DFT results

At the LMBJ level, FeCdRbCsH₆ (space group P3m1, trigonal) shows a calculated lowest direct bandgap of 3.245 eV.
At the r²SCAN level, Mg₂Cu₄SiGeS₈ (space group Amm2, orthorhombic) shows a calculated lowest direct bandgap of 1.378 eV.
At the HSEsol level, lutetium fluoride (space group P6₃/m, hexagonal) shows a calculated lowest direct bandgap of 10.61 eV.
According to r²SCAN, Cu4Zn2SiGeSe6Te2 (space group Pm) (remark: doubtful: the gap is so narrow that the bands may be crossed or inverted) has a calculated lowest direct bandgap of 0.130 eV.
According to HSE06, alpha-lead(II) oxide (+4.5% shear, axes [100] and [001]) has a calculated lowest direct bandgap of 3.256 eV and a hole conductivity effective mass (directional harmonic mean) of 2.370 m_0. Experiment gives unstrained PbO (P4/nmm) a smallest direct gap of 2.84 eV (300 K, optical absorption).
At the GW (G₀W₀@PBE) level, delafossite CuYO₂ (space group R-3m, rhombohedral) (-1.2% equibiaxial strain in (10-10)) shows a calculated lowest direct bandgap of 3.819 eV.
According to HSE06, Tl2BaPb2Te4 (space group C2/m) has a calculated lowest direct bandgap of 1.186 eV.
According to r²SCANh, Sr2Pb4O4BrCl3 (space group P1) has a calculated lowest direct bandgap of 3.479 eV.
At the PBEsol+D3 level, Ga₃InP₂Sb₂ (space group Cmm2, orthorhombic) (+3% [100] uniaxial strain) (remark: doubtful: the gap is so narrow that the bands may be crossed or inverted) shows a calculated lowest direct bandgap of 0.059 eV.
According to GW (G₀W₀@HSE06), cotunnite hafnia (space group Pnma, orthorhombic) (uniaxial ε_[010] = +2%, ε_⊥ = 0) has a calculated lowest direct bandgap of 5.399 eV and a median ħω of optical transitions of 10.74 eV. Experiment gives unstrained HfO2 (phase not stated) a smallest direct gap of 5.9 eV.
According to PBEsol, K3Ag2AuAs2 (space group C2/m) (+2.4% biaxial strain in the (001) plane) has a calculated lowest direct bandgap of 1.017 eV.
At the HSEsol level, CuSr₂O₂I (space group R-3m, rhombohedral) shows a calculated lowest direct bandgap of 4.079 eV.